Computed values

Crystal	Space group	Case	Method	Remark	Result	measured
Zr3S2Se4	P3m1	-	GW (G₀W₀@r²SCAN)	-	calculated direct gap E_g,dir 1.869 eV	-
MgSn3SSe3	R3m	-	PET-OMat-S (machine-learned potential)	-	lowest q = 0 optical phonon frequency ν_opt (minus sign if imaginary) 39.50 1/cm	-
AlCuMg2Se4	I-42m	-	DFT (r2SCAN)	-	reciprocal of the direction-averaged inverse hole effective mass 0.966 m0	-
La2P	I41/amd	-	DFT (LDA)	-	D(E) averaged from about 0.2 eV below to about 0.2 eV above E_F 1.359 states/eV per atom	-
Mo3VS2Se6	P3m1	-	DFT-PBEsol	-	net magnetization 0.1 μB/atom	-
ordered HgGe0.5Si0.5As2	I-4	under uniaxial strain of +1% in the [001] direction	hybrid DFT (HSE06)	-	strain energy per atom 0.423 meV per atom; stress along the uniaxial loading direction (positive for tension) 0.571 GPa	-
SnNiAuIn	P3m1	+0.75% isotropic strain within the (11-20) plane	HSEsol+SOC	doubtful	strain energy per atom 0.822 meV per atom	-
ordered ZrTe0.75Se0.25	C2	-	DFT (r2SCAN)	-	mass density 7.355 g/cm^3; nearest-neighbor distance averaged over all atoms 2.851 Å; a 5.341 Å; b-axis lattice constant 13.10 Å; c-axis lattice parameter 5.338 Å; ∠(a, c) of the conventional cell 90.18 deg	-
CuNb2Sb3	P-4m2	-	PET-OMAD-S (machine-learned potential)	-	bulk elastic modulus 126 GPa	-
CsCl-type AlRu	-	-	mBEEF	-	V/N 13 Å3/atom	volume 13.39 Å³/atom (diffraction)
Hf2CGe	R3m	-	DFT (r2SCAN)	-	D(E) averaged from about 0.2 eV below to about 0.2 eV above E_F 0.394 states/eV per atom; mean carrier speed at the Fermi energy 6.101 10⁵ m/s; polarization-averaged intraband plasma energy 5.437 eV; Drude ħω_p (ab-plane component) 6.021 eV; unscreened plasma frequency along c 4.022 eV; directionally averaged resistivity–mean free path product 11.74 10⁻¹⁶ Ω m²	-
half-Heusler PdYSb	-	-	SevenNet-l3i5 (machine-learned potential)	-	V/N 24 Å3/atom	-